DFT results

With DFT (r2SCAN), we obtain for tetragonal Co2GaMn (P4/mmm) a volume of 11.8 Å³ per atom. With r²SCAN+rVV10, we obtain for rhombohedral K2O6TeTi (R3) a volume of 14.5 Å³ per atom. With r²SCAN+rVV10, we obtain for hexagonal CdMg2Se3 (P6_3mc) a volume of 26.8 Å³ per atom. Calculations on albite AlNaO8Si3 with DFT (r2SCAN) yield a volume of 12.7 Å³ per atom. Experimentally, AlNaO8Si3 (P-1) has a volume of 12.77 Å³/atom (diffraction). With DFT (r2SCAN), we obtain for ScZr4N5 (Immm) a volume of 11.9 Å³ per atom. With DFT (r2SCAN), we obtain for NdIr3B2 (P6/mmm) a volume of 13.7 Å³ per atom. Calculations on trigonal C3Nb4Ta4 (P3m1) (non-spin-polarized) with DFT (r2SCAN) yield a volume of 15.0 Å³ per atom. With revTPSS, we obtain for triclinic Ag17Cu23 (P1) a volume of 13.7 Å³ per atom. Calculations on triclinic Cu8InIr8O48Sr15 (P1) with r²SCAN+U yield a volume of 12.3 Å³ per atom. Calculations on olivine manganese orthogermanate with DFT (r2SCAN) yield a volume of 12.1 Å³ per atom. Calculations on hexagonal ErGeZn (P6_3/mmc) with DFT (r2SCAN) yield a volume of 19.6 Å³ per atom. With r²SCAN+rVV10, we obtain for bcc calcium a volume of 42.9 Å³ per atom. As measured, Ca (Fm-3m) has a volume of 43.93 Å³/atom (298 K, diffraction). Calculations on monoclinic Ge2LaPt2 (P2_1/c) with DFT (r2SCAN) yield a volume of 19.5 Å³ per atom. Calculations on LaWBO6 (P21) with DFT (r2SCAN) yield a volume of 12.8 Å³ per atom. With DFT (r2SCAN), we obtain for orthorhombic AuIn2Sr (Cmcm) a volume of 25.5 Å³ per atom. Calculations on rhombohedral C2TaY (R-3m) with r²SCAN+rVV10 yield a volume of 13.1 Å³ per atom.